DFT results

Calculations on ZnTe with r2SCAN yield an electronic permittivity by r2SCAN of 7.82. In the lab, it shows an electronic permittivity of 7.28. Calculations on the (1 0 0) surface plane of δ′-Ti2N with r2SCAN (remark: on (100), next to Ti) yield an energy of H2O's fragments side by side in r2SCAN of -3.21 eV. With PBEsol, we obtain for the (31-1) surface of Sc5S7 in C2/m a work function of 3.76 eV. With spin-polarised G0W0@r2SCAN (with r2SCAN+U's spin-orbit coupling added), we obtain for ilmenite-type MnNiO3 (start: r²SCAN) a band gap by G0W0 from r2SCAN with spin-orbit coupling of 2.41 eV, a splitting of the conduction edge between the spins by G0W0 from r2SCAN with spin-orbit coupling of 0.12 eV and a margin from the conduction edge up to the lowest empty d level by G0W0 from r2SCAN with spin-orbit coupling of 0.00 eV. Calculations on the (210) surface of A15 Mo3Sn in Pm-3n with r2SCAN+rVV10 yield a work function of 4.43 eV. Calculations on hexagonal InPdGd in P-62m, #189 with r2SCAN yield a net magnetic moment of 2.49 μB/atom. With r2SCAN, we obtain for cubic Ga16Ni7Ti6 in Fm-3m, #225 a volume of 14.0 Å³/atom. With r2SCAN, we obtain for monoclinic MgAg2SiSeS3 in Cm, #8 a formation energy of -0.72 eV/atom. With an optimally tuned hybrid (PBE-based), we obtain for β-BiF3 a tuned share of exact exchange at short range of 35.5 % and a spread of the Wannier function that it's tuned on of 0.59 Å². With r2SCAN, we obtain for the (1 1 2) surface plane of tetragonal PdCoZr4 in I422, #97 a work function of 3.80 eV. With r2SCAN, we obtain for rhombohedral MgBa2B6O12 in R-3, #148 a formation energy of -2.87 eV/atom. Calculations on YNiSb in F-43m with HSE06 yield a calculated band gap of 0.45 eV. Calculations on the (1 0 0) surface plane of monoclinic HgAg2GeSe2S2 in C2, #5 with r2SCAN yield an ionization energy of 5.25 eV. With r2SCAN, we obtain for monoclinic IrSc3O7 in Pm, #6 a density of 5.91 g/cm³, an energy above competing phases of 64 meV/atom and a cohesive energy of 6.38 eV/atom. With r2SCAN+rVV10, we obtain for cubic Y3LaO6 in Ia-3, #206 an elongation of the equilibrium shape of 1, a flatness of the equilibrium shape of 1, a mean surface energy of the equilibrium shape of 1.09 J/m², a formation energy of a 5 nm particle of -3.695 eV per atom and a sphericity of the equilibrium shape of 0.85. With r2SCAN, we obtain for the (0 1 0) surface plane of orthorhombic BiSnLa in Cmcm, #63 (slab: large) an adsorption energy of H by r2SCAN of -0.32 eV.